Calculated properties

At the r²SCAN+D3(BJ)-ATM level, As₂Ga₂In₅P₅ [No. 160] (-1.5% biaxial strain in the (0001) plane) shows a volume of 24.1 Å³ per atom.
At the vdW-DF2 level, Sb2SSeTe [P21/m] shows a calculated smallest direct gap of 0.308 eV.
According to DFT-PBEsol, AlB4N5 [R3m] (+1% biaxial strain in the (0001) plane) has a calculated smallest direct gap of 3.896 eV.
According to hybrid DFT (HSE06), Ba₂Ca₂GeSe₈Si [No. 6] (on the lattice of Ba2Ca2SiGeS8) has a mean distance to the nearest neighbour of 2.477 Å and a mean distance from the Se site to its first shell of neighbours of 2.276 Å.
At the MS-B86bl level, O₄SeTe [No. 20] shows a calculated band gap of 2.79 eV.
According to PBEsol+DMFT, CuIrNi [No. 107] has a largest lasting moment of a d shell in the paramagnet of 0.169 μB, a largest instantaneous moment of a d shell of 1.046 μB and a mass enhancement of the quasiparticles of 1.286.
At the hybrid DFT (HSE06) level, MgLu2GeO6 [R-3] shows a calculated smallest direct gap of 6.360 eV.
At the DFT-PBEsol level, Li2In2Se3Te [C2] shows a static permittivity of 9.5.
According to DFT (r2SCAN), AsB₅N₄ [No. 82] has an energy of formation of -0.57 eV per atom.
At the r²SCAN+D3(BJ) level, In2Se2S [Cm] shows a hole mass (harmonic mean over directions) of 0.770 m_e.
According to DFT (LDA), LiOsF6 [R-3] (remark: doubtful: it relaxed to a cell whose proportions differ from the given one's by over 8%) has a largest spin moment on one atom of 1.973 μB.
According to AM05, Al₂Fe₃Ga [No. 123] (-3.6% biaxial strain in the (001) plane) has a calculated band gap of 0.00 eV.
At the PET-OMat-S (machine-learned potential) level, Al₂AuNb [No. 123] (+2% biaxial strain in the (100) plane, other dimensions held) shows a lowest optical phonon at the zone centre (negative if imaginary) of 83.26 cm⁻¹.
At the DFT (r2SCAN) level, AlCuNi [No. 74] (remark: doubtful: two programs disagree under PBEsol) shows a Drude plasma energy (mean over directions) of 4.546 eV.
According to SevenNet-0 (machine-learned potential), AuC₂K [No. 131] has an energy of formation of 0.12 eV per atom.
According to PBEsol+D3(BJ), CdMgSSe [No. 8] (remark: doubtful: it includes the strain energy of another functional's geometry) has an energy of formation of -0.95 eV per atom.
At the rVV10 level, LaMgY [No. 107] shows a density of states within about 0.4 eV of the Fermi level of 1.243 states/eV per atom.
At the DFT-PBEsol level, CuMgSe₄Zn₂ [No. 121] shows a lowest optical phonon at the zone centre (negative if imaginary) of 68.56 cm⁻¹.
At the DFT (r2SCAN) level, MnHfO3 [R-3] (on the lattice of MnPtO3) shows a mean distance to the nearest neighbour of 2.014 Å and a mean distance from the Hf site to its 6 nearest neighbours of 2.070 Å.
According to WC, AlAs₄Ga₂In [No. 38] has a volume of 24.1 Å³ per atom.
At the MS-B86bl level, AgCu₄Nb [No. 216] shows a volume of 13.2 Å³ per atom.
According to AM05, AlCeGaZn₂ [No. 44] (remark: doubtful: it includes the strain energy of another functional's geometry) has an energy of formation of -0.38 eV per atom.
At the HISS level, O₃SnSr [No. 63] shows a lowest optical phonon at the zone centre (negative if imaginary) of 96.84 cm⁻¹.
At the DFT (LDA) level, MgZr₃ [No. 139] (-0.75% biaxial strain in the (001) plane) shows a mean Fermi velocity of 2.622 10⁵ m/s.
At the DFT (LDA) level, CrSiTe₃ [No. 148] (+2.4% uniaxial strain along [1-100], other dimensions held) shows a largest spin moment on one atom of 3.543 μB. When unstrained CrSiTe3 (rhombohedral van der Waals layered, R-3) is measured, the ordered moment is 2.8 μB (single crystal, for Cr, 2 K, isothermal magnetization).
At the DFT-PBEsol level, Mo3W3Pt2 [R32] shows a bulk modulus of 305 GPa.
At the DFT-PBEsol level, Au₂PdZn₂ [No. 166] (at 1.5 GPa) shows a density of states within about 0.2 eV of the Fermi level of 0.219 states/eV per atom.
At the optB88-vdW level, AsC₂GaMo₄ [No. 187] shows a volume of 13.6 Å³ per atom.
At the hybrid DFT (HSE06) level, InKSe [No. 63] (on the lattice of KAuSe) shows a density of states within about 0.2 eV of the Fermi level of 0.082 states/eV per atom.
According to PET-OMAD-S (machine-learned potential), AlCu₂InSe₄ [No. 82] has a volume of 22.7 Å³ per atom.
At the HSE12 level, C49 HfSi₂ (at 16 GPa) (remark: without LO-TO splitting) shows a top optical phonon of 506 cm⁻¹.
At the PET-MAD-S 1.6 (machine-learned potential) level, AlAs₃BGa [No. 20] (remark: without LO-TO splitting) shows a top optical phonon of 581 cm⁻¹.